{"formula": "SnS", "case": "sheet", "xc": "PBE+SOC", "ionization potential [eV]": 4.6}
{"formula": "monoclinic CuCrHfSe4", "sg": "P2/m", "case": "[001] axis strained uniaxially by +2%", "xc": "PBE", "largest spin moment on one atom [μB]": 2.655}
{"formula": "trigonal Hf2S3Te", "sg": "P3m1", "xc": "PBE+D3(BJ)", "density [g/cm³]": 6.861, "mean distance to the nearest neighbour [Å]": 2.590, "lattice constant a [Å]": 3.654, "mean distance from the Hf site to its 6 nearest neighbours [Å]": 2.622}
{"formula": "InGaSe2", "case": "sheet, +1.6% in-plane uniaxial strain perpendicular to the shortest lattice vector, other dimensions fixed", "xc": "SCAN", "theoretical band gap [eV]": 1.6}
{"formula": "orthorhombic W3MoGeSi7", "sg": "Pmm2", "case": "strained +2.25% in shear between [001] and [010]", "xc": "LDA", "density of states within about 0.4 eV of the Fermi level [states/eV per atom]": 0.146}
{"formula": "monoclinic TiSiO4", "sg": "P21", "case": "cell parameters taken from SiGeO4", "xc": "r2SCAN", "mean distance to the nearest neighbour [Å]": 1.647, "mean distance from the Ti site to its 4 nearest neighbours [Å]": 1.802}
{"formula": "rhombohedral InBN2", "sg": "R3m", "xc": "HSE06@PBE", "theoretical band gap [eV]": 1.8}
{"formula": "orthorhombic Mo3SnS4Se4", "sg": "Pmm2", "case": "under biaxial strain of -2.25% in the (010) plane, other dimensions fixed", "xc": "LDA", "density of states within about 0.4 eV of the Fermi level [states/eV per atom]": 0.247}
{"formula": "NbAs", "sg": "P-6m2", "xc": "PBE", "volume [Å³/atom]": 18, "experiment": "NbAs (I41md): volume = 17.39 Å³/atom (diffraction)"}
{"formula": "trigonal HfSnS4", "sg": "P-3m1", "case": "under biaxial strain of +2.4% in the (0001) plane, other dimensions fixed", "xc": "PBE+D3(BJ)", "mean distance to the nearest neighbour [Å]": 2.584, "shortest distance from Sn to its first shell of neighbours [Å]": 2.599, "longest distance from Sn to its first shell of neighbours [Å]": 2.599}
{"formula": "tetragonal FePd6In", "sg": "P4/mmm", "xc": "revTPSS", "magnetic moment [μB/atom]": 0.6}
{"formula": "La5YO9", "sg": "R3", "case": "+3.6% biaxial strain in the (0001) plane", "xc": "PBE", "electron effective mass [m_e]": 1.25}
{"formula": "4H-SiC", "case": "[1-100] axis strained uniaxially by +2.4%", "xc": "PBEsol", "remark": "without LO-TO splitting", "highest zone-center phonon [cm-1]": 899, "experiment": "unstrained SiC (3-layer polytype, F-43m): highest zone-centre phonon = 795 cm⁻¹ (Raman)"}
{"formula": "AgNiSn2", "sg": "P-3m1", "xc": "PBE", "density of states within about 0.2 eV of the Fermi level [states/eV per atom]": 0.447, "mean Fermi velocity [10⁵ m/s]": 7.531, "Drude plasma energy (mean over directions) [eV]": 6.261, "Drude plasma energy (in the basal plane) [eV]": 6.917, "Drude plasma energy (along c) [eV]": 4.682, "resistivity times mean free path, ρλ (mean over directions) [10⁻¹⁶ Ω m²]": 10.95}
{"formula": "Fe3CoMnNi", "sg": "P4mm", "xc": "LDA", "volume [Å³/atom]": 10}
{"formula": "orthorhombic Al3As2P", "sg": "Cmc21", "xc": "SCAN", "remark": "doubtful", "electron effective mass [m_e]": 0.31}
{"formula": "InMnF3", "sg": "R3m", "xc": "PBEsol", "magnetic moment [μB/atom]": 1.0}
{"formula": "tetragonal V4Au5", "sg": "I4/mmm", "xc": "PET-MAD-S 1.6 (machine-learned potential)", "shear modulus (Hill average) [GPa]": 24.82, "Young's modulus (Hill average) [GPa]": 70.70, "elastic constant C11 [GPa]": 156.3, "elastic constant C12 [GPa]": 153.8, "elastic constant C13 [GPa]": 149.8, "elastic constant C33 [GPa]": 185.2}
{"formula": "Cu3Au-type NbIr3", "xc": "PBE", "volume [Å³/atom]": 15, "experiment": "volume = 14.72 Å³/atom (diffraction)"}
{"formula": "trigonal Nb2Mo2S5Se3", "sg": "P3m1", "xc": "r2SCAN+D3(BJ)", "lattice constant a [Å]": 3.292, "lattice constant c [Å]": 25.01, "density [g/cm³]": 5.484, "mean distance to the nearest neighbour [Å]": 2.478, "shortest distance from S to its first shell of neighbours [Å]": 2.430, "longest distance from S to its first shell of neighbours [Å]": 2.444}
{"formula": "trigonal GaAlN2", "sg": "P3m1", "case": "pressure: 12 GPa", "xc": "PET-OMAD-S (machine-learned potential)", "enthalpy relative to the R-3m structure [meV/atom]": -134.5}
{"formula": "Ti3PtGe4", "sg": "Pm", "xc": "PET-OMAD-S (machine-learned potential)", "formation energy [eV/atom]": -0.5}
{"formula": "Ti4Ni4GeSi3", "sg": "Pm", "case": "at 16 GPa", "xc": "PBEsol", "volume [Å³/atom]": 12}
{"formula": "monoclinic InTaN2O", "sg": "C2/m", "xc": "MACE-MPA-0 (machine-learned potential)", "volume [Å³/atom]": 12}